DFT results

Mg2TiGeO6 in R3, +0.8% uniaxial strain along [0001] by PBEsol -> lattice constant a 5.009 Å, lattice constant c 13.88 Å, density 4.381 g/cm³, mean distance to the nearest neighbour 1.904 Å, shortest distance from Ge to its first shell of neighbours 1.854 Å, longest distance from Ge to its first shell of neighbours 1.995 Å
ordered LiGa0.5Al0.5O2 in C222_1 by PBE -> longest distance from Li to its first shell of neighbours 2.063 Å
orthorhombic Ti3Sn, +2% uniaxial strain along [010] by r2SCAN -> longest distance from Ti to its first shell of neighbours 3.120 Å, mean transverse strain -0.575 %
ordered RbTa0.5Nb0.5O3 in Pm, on the lattice of K2TaNbO6 by PBEsol -> calculated band gap 1.92 eV
NbW3S7Se in Pm, +2% uniaxial strain along [100] by GFN1-xTB (tight binding) -> volume 17.3 Å³ per atom
Sn5Ge4Pb in R3m by PBE -> volume 32.7 Å³ per atom
Na3NbSe4 in I-43m by PBE (remark: doubtful) -> static dielectric constant 15.3
cubic LaAlO3, -2.25% biaxial strain in the (001) plane, other dimensions held by HSE06@PBE -> calculated band gap 4.96 eV [expt.: unstrained LaAlO3 (perovskite): band gap 5.6 eV (d-state bandgap)]
Fe5Pt2Ni4Ag in Pmm2 by EAM (force field) -> bulk modulus 137 GPa
B2NP in Amm2, at 2 GPa by r²SCAN+D3(BJ) -> volume 11.8 Å³ per atom
ordered Ga0.5Al0.5As0.875Sb0.125 in Pm, -2% uniaxial strain along [001] by GFN1-xTB (tight binding) -> volume 23.2 Å³ per atom
RhCo in P-6m2, +1.2% biaxial strain in the (10-10) plane by rSCAN -> net magnetic moment 1.36 μB per atom
ordered Ba0.5Ca0.5ZrO3 in Cmmm by rigid-ion Morse (force field) -> energy relative to the Imm2 structure 15.24 meV/atom
Sc4Te in P-42_1c by PET-OMat-S (machine-learned potential) -> bulk modulus 56 GPa
rocksalt CsF in Fm-3m by PBEsol -> mean electron effective mass 0.40 electron masses
TiTaVSi6 in P2, +2% uniaxial strain along [010] by r2SCAN -> density of states within about 0.2 eV of the Fermi level 0.297 states/eV per atom, energy relative to the unstrained cell 6.978 meV/atom, uniaxial stress, positive in tension 8.281 GPa
Fe3Co3Si2 in R3m, +0.5% biaxial strain in the (0001) plane by LDA -> volume 10.4 Å³ per atom
CuGeAl2S5 in P3m1 by LDA (remark: doubtful: it includes the strain energy of another functional's geometry) -> formation energy -0.76 eV per atom
CaPd5 in P6/mmm, +1.5% shear strain between [11-20] and [0001] by PBEsol -> density of states within about 0.2 eV of the Fermi level 0.850 states/eV per atom, energy relative to the unstrained cell 0.726 meV/atom, shear stress 0.880 GPa
wurtzite InSb in P63mc, +2% biaxial strain in the (11-20) plane by PET-OMat-S (machine-learned potential) -> energy relative to the unstrained cell 6.436 meV/atom, mean in-plane stress, positive in tension 1.344 GPa
anatase TiO2 in I41/amd by GW (G0W0@PBE) -> calculated smallest direct gap 3.945 eV [expt.: smallest direct gap 3.98 eV (anatase, experiment quoted from earlier work)]
Sc2Fe3Ge5 in Ibam by PBE -> net magnetic moment 0.00 μB per atom
SrPbTi2O6 in Amm2 by PBEsol -> volume 12.1 Å³ per atom
antifluorite Mg2Ge in Fm-3m by vdW-DF-cx -> formation energy -0.30 eV per atom [expt.: formation enthalpy -115 kJ/mol (CaF2 type (C1), 298 K)]
GaS, sheet, on the lattice of GaSe by r2SCAN -> mean distance to the nearest neighbour 2.389 Å, height between the outermost atoms 4.424 Å, mean distance from the S site to its 3 nearest neighbours 2.389 Å
MgSc2Se4, sheet by PBE -> calculated band gap 1.48 eV
ZnSe in P4/nmm by PBEsol+D3(BJ)-ATM (remark: without LO-TO splitting) -> highest zone-center phonon frequency 246 cm⁻¹ [expt.: ZnSe (zinc blende, F-43m): highest zone-centre phonon 205 cm⁻¹ (powder, 300 K, Raman scattering)]
Cd4Hg2S3Se3 in P3m1 by MACE-MPA-0 (machine-learned potential) -> lowest optical phonon at the zone centre (negative if imaginary) 18.31 cm⁻¹
ordered WS1.25Te0.75 in P3m1, -1% uniaxial strain along [1-100] by PBE+D3(BJ) -> volume 19.6 Å³ per atom
CoNiTe2 in P-3m1 by SevenNet-0 (machine-learned potential) -> formation energy -0.17 eV per atom
Pt2In3 in P-3m1 by PET-OMAD-S (machine-learned potential) -> volume 19.8 Å³ per atom
TiMoSe4 in P-3m1 by vdW-DF-C09 (remark: doubtful: it includes the strain energy of another functional's geometry) -> formation energy -0.85 eV per atom